First-principles data

crystal	space group	measured	functional	cell volume per atom [Å³/atom]
Ca3Ni6GaB2	R-3m, #166	-	r²SCAN	13.7
dicalcium germanate (Ca2GeO4)	P2_1/c, #14	Ca2GeO4 (Pnma): volume 14.46 Å³/atom (295 K, diffraction)	r²SCAN	13.0
τ-Ni21Al2B6	-	-	r²SCAN	9.6
ordered Rb2Sn0.5Ge0.5Se3	P1, #1	-	r²SCAN+rVV10	34.6
Y4PdAg3	Pmm2, #25	-	r²SCAN	24.1
K2Pt	Fm-3m, #225	-	r²SCAN	35.8
VPd15Zn4	P4/mmm, #123	-	r²SCAN	14.5
HfTiCSe	R3m, #160	-	r²SCAN	14.7